DFT results

r2SCAN+U gives monoclinic iron(II) oxide (space group P2) a highest magnetic moment on any atom of 3.40 Bohr magnetons, a net magnetization of 0.00 T and a magnetic energy difference ΔE = E_other − EFM (lowest-energy other order) of -45 meV per magnetic atom. As measured, FeO (Fm-3m) has an ordered moment of 4.03 μB (for Fe, for the composition Fe₀.₉₉O, at 8 K, by neutron diffraction, on a powder).